Simulation summary

When Ni3Sc2Ge5 (Cmc21) is calculated with r2SCAN, harmonic, the lowest optical phonon at Γ (negative if imaginary) by r2SCAN is 65 cm⁻¹, the highest phonon at Γ without the LO shift by r2SCAN is 302 cm⁻¹, the lowest phonon among the waves that double the cell (negative if imaginary) by r2SCAN is 37 cm⁻¹, the most imaginary phonon (negative, or 0 if there is none) by r2SCAN is 0 cm⁻¹, the top of the phonon spectrum by r2SCAN is 302 cm⁻¹ and the mean phonon frequency by r2SCAN is 174 cm⁻¹.
When LaSbS3 (P21/c) is calculated with r2SCAN, harmonic, the lowest optical phonon at Γ (negative if imaginary) by r2SCAN is 24 cm⁻¹, the highest phonon at Γ without the LO shift by r2SCAN is 355 cm⁻¹, the lowest phonon among the waves that double the cell (negative if imaginary) by r2SCAN is -31 cm⁻¹, the most imaginary phonon (negative, or 0 if there is none) by r2SCAN is -31 cm⁻¹ and the top of the phonon spectrum by r2SCAN is 362 cm⁻¹.
We ran r2SCAN, harmonic on Ga2Si2O7 (C2/c) and found that its lowest optical phonon at Γ (negative if imaginary) by r2SCAN is 123 cm⁻¹, its highest phonon at Γ without the LO shift by r2SCAN is 1121 cm⁻¹, its lowest phonon among the waves that double the cell (negative if imaginary) by r2SCAN is 78 cm⁻¹, its most imaginary phonon (negative, or 0 if there is none) by r2SCAN is 0 cm⁻¹, its top of the phonon spectrum by r2SCAN is 1168 cm⁻¹ and its mean phonon frequency by r2SCAN is 488 cm⁻¹.
When CrCa8Sr23O32 (P4/mmm) is calculated with harmonic phonons (r2SCAN, with PBEsol+U's Born charges), the lowest optical phonon at Γ (negative if imaginary) by r2SCAN is 69 cm⁻¹, the highest phonon at Γ without the LO shift by r2SCAN is 469 cm⁻¹, the lowest phonon among the waves that double the cell (negative if imaginary) by r2SCAN is -40 cm⁻¹, the most imaginary phonon (negative, or 0 if there is none) by r2SCAN is -40 cm⁻¹ and the top of the phonon spectrum by r2SCAN is 495 cm⁻¹.
When ZnMo (Fd-3m) is calculated with r2SCAN, harmonic, the lowest optical phonon at Γ (negative if imaginary) by r2SCAN is 76 cm⁻¹, the highest phonon at Γ without the LO shift by r2SCAN is 310 cm⁻¹, the lowest phonon among the waves that double the cell (negative if imaginary) by r2SCAN is 48 cm⁻¹, the most imaginary phonon (negative, or 0 if there is none) by r2SCAN is 0 cm⁻¹, the top of the phonon spectrum by r2SCAN is 319 cm⁻¹ and the mean phonon frequency by r2SCAN is 170 cm⁻¹.
When TaSi (Cmcm) is calculated with r2SCAN, harmonic, the lowest optical phonon at Γ (negative if imaginary) by r2SCAN is 146 cm⁻¹, the highest phonon at Γ without the LO shift by r2SCAN is 471 cm⁻¹, the lowest phonon among the waves that double the cell (negative if imaginary) by r2SCAN is -55 cm⁻¹, the most imaginary phonon (negative, or 0 if there is none) by r2SCAN is -55 cm⁻¹ and the top of the phonon spectrum by r2SCAN is 490 cm⁻¹.
When CoB (cobalt monoboride) (Pnma) is calculated with r2SCAN, harmonic, the lowest optical phonon at Γ (negative if imaginary) by r2SCAN is 202 cm⁻¹, the highest phonon at Γ without the LO shift by r2SCAN is 735 cm⁻¹, the lowest phonon among the waves that double the cell (negative if imaginary) by r2SCAN is 137 cm⁻¹, the most imaginary phonon (negative, or 0 if there is none) by r2SCAN is 0 cm⁻¹, the top of the phonon spectrum by r2SCAN is 789 cm⁻¹ and the mean phonon frequency by r2SCAN is 418 cm⁻¹.
We ran r2SCAN, harmonic on SnTi2O6 (P42/mnm) and found that its lowest optical phonon at Γ (negative if imaginary) by r2SCAN is -63 cm⁻¹, its highest phonon at Γ without the LO shift by r2SCAN is 793 cm⁻¹, its lowest phonon among the waves that double the cell (negative if imaginary) by r2SCAN is -67 cm⁻¹, its most imaginary phonon (negative, or 0 if there is none) by r2SCAN is -67 cm⁻¹ and its top of the phonon spectrum by r2SCAN is 798 cm⁻¹.
When NiSi (Pnma) is measured, the highest zone-centre phonon is 398 cm⁻¹ (film, Raman scattering at room temperature). We ran r2SCAN, harmonic on B20 nickel monosilicide (P213) and found that its lowest optical phonon at Γ (negative if imaginary) by r2SCAN is 121 cm⁻¹, its highest phonon at Γ without the LO shift by r2SCAN is 389 cm⁻¹, its lowest phonon among the waves that double the cell (negative if imaginary) by r2SCAN is 106 cm⁻¹, its most imaginary phonon (negative, or 0 if there is none) by r2SCAN is 0 cm⁻¹, its top of the phonon spectrum by r2SCAN is 401 cm⁻¹ and its mean phonon frequency by r2SCAN is 237 cm⁻¹.
We ran r2SCAN, harmonic on BiAg3Se3 (R3c) (element: Ag) and found that its lowest optical phonon at Γ (negative if imaginary) by r2SCAN is 12 cm⁻¹, its highest phonon at Γ without the LO shift by r2SCAN is 201 cm⁻¹, its lowest phonon among the waves that double the cell (negative if imaginary) by r2SCAN is 7 cm⁻¹ and its top of the phonon spectrum by r2SCAN is 204 cm⁻¹.
When SbSe (Cmce) is calculated with r2SCAN+D4, harmonic, the lowest optical phonon at Γ (negative if imaginary) by r2SCAN is 19 cm⁻¹, the highest phonon at Γ without the LO shift by r2SCAN is 222 cm⁻¹, the lowest phonon among the waves that double the cell (negative if imaginary) by r2SCAN is 10 cm⁻¹, the most imaginary phonon (negative, or 0 if there is none) by r2SCAN is 0 cm⁻¹, the top of the phonon spectrum by r2SCAN is 235 cm⁻¹ and the mean phonon frequency by r2SCAN is 115 cm⁻¹.
When Cu2SrO4 (I41/a) is calculated with r2SCAN+rVV10, harmonic, the lowest optical phonon at Γ (negative if imaginary) by r2SCAN is 146 cm⁻¹, the highest phonon at Γ without the LO shift by r2SCAN is 685 cm⁻¹, the lowest phonon among the waves that double the cell (negative if imaginary) by r2SCAN is 76 cm⁻¹, the most imaginary phonon (negative, or 0 if there is none) by r2SCAN is 0 cm⁻¹, the top of the phonon spectrum by r2SCAN is 689 cm⁻¹ and the mean phonon frequency by r2SCAN is 361 cm⁻¹.